Simulation summary

WZ GaAs(11-20) surface, slab thickness = 6.0 Å | PBE+D3 | ionization potential 5.30 eV [experiment: GaAs (phase not stated): ionisation energy 5.47 eV (photothreshold)]
MgHgSe2(11-20) surface in P3m1, slab thickness = 6.4 Å | LDA | ionization potential 5.93 eV
GeI2, freestanding sheet | GGA-PBE | ionization potential 5.73 eV
InP, (110) film, about 8 Å thick, with Sb for the outermost P | r²SCAN | ionization potential 4.43 eV
SiO2, thin film exposing the (10-10) face, thickness: approx. 7 Å | GGA-PBEsol | ionization potential 7.41 eV
Sb2Se3 in Pnma, sheet, 2 layers | PBE+D3(BJ) | ionization potential 4.96 eV [experiment: Sb2Se3 (orthorhombic, Pbnm setting, Pnma): ionisation energy 5.13 eV ((100) face, XPS valence band edge and secondary electron cut-off)]
CdHgAsI(11-20) surface in R3m, slab thickness = 9.2 Å | GGA-PBE | ionization potential 5.29 eV
CsTlClI in P4mm, (110) surface, 6.8 Å film | GGA-PBEsol | ionization potential 4.89 eV
CaIn2P2(11-20) surface in P6_3/mmc, slab thickness = 8.0 Å | r2SCAN+D4 | ionization potential 4.05 eV
double perovskite Cs2AgInF6(110) surface in Fm-3m, slab thickness = 9.6 Å | PBE+D3 | ionization potential 5.86 eV
CdHgSTe in R3m, (11-20) surface, 4.4 Å film | GGA-PBEsol | ionization potential 5.46 eV
BiSbTe3 in R3m, freestanding sheet, 1-layer slab | optB86b-vdW | ionization potential 5.28 eV
Sn2GeSeTe2(11-20) surface in P3m1, slab thickness = 8.5 Å | GGA-PBEsol | ionization potential 4.62 eV
beta-Sb2O3(001) surface, slab thickness = 10.8 Å | HSE | ionization potential 6.02 eV
In2O3 in Pbcn, (010) surface, 8.3 Å film | r²SCAN | ionization potential 6.52 eV [experiment: In2O3 (Ia-3): ionisation energy 8.15 eV]
GaAlO3(11-20) surface in R-3, slab thickness = 4.9 Å | GGA-PBE | ionization potential 6.75 eV
Cd2SSe(11-20) surface in P3m1, slab thickness = 8.6 Å | HSE06@PBE | ionization potential 6.59 eV
ZnSnSb2(110) surface in I-42d, slab thickness = 6.7 Å | HSEsol | ionization potential 4.99 eV
Rb2ClBr(110) surface in P4/mmm, slab thickness = 14.5 Å | PBE0@PBE | ionization potential 6.71 eV
SnGeSeTe(11-20) surface in R3m, slab thickness = 4.2 Å | MS2 | ionization potential 5.01 eV
ZnSnO3(001) surface in C2/m, slab thickness = 18.0 Å | optB88-vdW | ionization potential 7.71 eV
CaAl2Si2, (11-20) film, about 8 Å thick, with Sr for the outermost Ca | optB88-vdW | ionization potential 3.70 eV
chalcopyrite AgInS2(110) surface, slab thickness = 8.4 Å | HSE06@PBE | ionization potential 6.64 eV
sphalerite-type CdSe(110) surface, slab thickness = 13.2 Å | revPBE | ionization potential 5.63 eV [experiment: CdSe (phase not stated): ionisation energy 6.62 eV (single crystal, (110) face, 1x1 surface)]
alpha-SnO in P4/nmm, freestanding sheet, 3-layer | LDA | ionization potential 4.34 eV [experiment: SnO (P4/nmm): ionisation energy 4.65 eV (film, p-type, measured in air, photoelectron spectroscopy in air)]
MgZnO2(010) surface in Pmmn, slab thickness = 6.4 Å | GGA-PBEsol | ionization potential 5.20 eV
Nb2HfO6 in P42/mnm, (001) surface, 9.0 Å film | GGA-PBEsol (remark: doubtful: the cells may differ in a second way, such as a distortion that only some of them made, so their differences needn't come from the stated change) | ionization potential 4.54 eV
anhydrite-type NaO4Cl(001) surface, slab thickness = 14.2 Å | HSE06@PBE | ionization potential 8.97 eV
In2SeS in P2_1/m, freestanding sheet, 2-layer | PBEsol+D3 | ionization potential 5.67 eV
wurtzite AlN(10-10) surface, slab thickness = 21.4 Å | PBE+D3 | ionization potential 5.54 eV [experiment: AlN (P63mc): ionisation energy 9.5 eV (air-exposed epitaxial film, unchanged after sputter and anneal, synchrotron ARUPS)]
Mo2SSe3 in P21/m, sheet, 1 layer | vdW-DF (remark: doubtful) | ionization potential 5.46 eV
Cd2Zn2S3Te(11-20) surface in P3m1, slab thickness = 6.1 Å | PBEsol+D3 | ionization potential 5.63 eV